[an optimally tuned hybrid with spin-orbit coupling] parakeldyshite (Na2ZrSi2O7): theoretical band gap = 8.14 eV
[HSE] Au8NbO4(AsO4)7 (C2): theoretical band gap = 3.56 eV
[HSE] NaDySe2 (R-3m) (remark: 4f levels left out): theoretical band gap = 2.61 eV
[r2SCANh] chalcopyrite MgGeAs2: theoretical band gap = 1.71 eV
[r2SCAN+rVV10] CdTiO3 (Pna21): theoretical band gap = 2.78 eV [experimental value: CdTiO3 (Pnma): band gap 2.8 eV (powder, diffuse reflectance)]
[r²SCAN] BaIrAs (P213): theoretical band gap = 0.00 eV
[r²SCAN] AlZr7N8 (Fm-3m): theoretical band gap = 0.00 eV
[HSE] Cu2BeGeS4 (I-42m): theoretical band gap = 1.65 eV
[r2SCAN+rVV10] RbCrSe2 (R3m): theoretical band gap = 1.28 eV
[r2SCAN+rVV10] Tb2Pt6Al (C2/m) (remark: 4f levels left out): theoretical band gap = 0.00 eV
[GW (G₀W₀@r2SCAN)] ordered Hf0.875Ti0.125O2 (P-1), start: r²SCAN: theoretical band gap = 5.07 eV
[HSE] gamma-In2Se3 (P61): theoretical band gap = 1.96 eV [experimental value: band gap 1.81 eV (γ)]
[HSE] CsInTe (Pnma): theoretical band gap = 1.47 eV
[r²SCAN] Ag2CdIn (Pmm2): theoretical band gap = 0.00 eV
[DD-RSH-CAM with spin-orbit coupling] FeSi-type RuSi (P213): theoretical band gap = 0.40 eV [experimental value: band gap 0.26 eV (electrical transport)]
[HSEsol] In5As3Se3 (Pmm2): theoretical band gap = 0.85 eV
[HSE] Ca3NF3 (Pm-3m): theoretical band gap = 3.34 eV
[HSE] NaCuO2 (C2/m): theoretical band gap = 2.51 eV
[HSE] K3Bi2I6Br3 (P-3m1): theoretical band gap = 2.51 eV
[HSE] Na2Lu2B2TeO10 (P21/c): theoretical band gap = 5.06 eV
[r2SCAN+rVV10] NbTeS (R3m): theoretical band gap = 0.00 eV
[HSE] Ag2BeSiS4 (I-4): theoretical band gap = 3.38 eV
[r²SCAN] Cu4Zn3Ga2 (P4/mmm): theoretical band gap = 0.00 eV
[r²SCAN] Ca2Ag3Ga (Cm): theoretical band gap = 0.00 eV
[GW (G₀W₀@r2SCAN)] MgBeSi2P4 (I-4): theoretical band gap = 2.24 eV
[HSE] Cs2CdSnTe4 (I-42m): theoretical band gap = 1.60 eV
[HSE] Rb2AgLuF6 (I4/m): theoretical band gap = 4.93 eV
[HSE] Pb15HfZr16O48 (Cm): theoretical band gap = 0.00 eV
[HSEsol] CuAu-ordered Ga0.5Al0.5As: theoretical band gap = 1.83 eV
[HSE] orthorhombic MgGeN2: theoretical band gap = 4.15 eV [experimental value: MgGeN2 (Pna21): band gap 4.28 eV (film, optical transmittance)]
[r²SCAN] YZnGa (P63/mmc): theoretical band gap = 0.00 eV
[HSEsol] Sn11ReO24 (Pmmm): theoretical band gap = 1.20 eV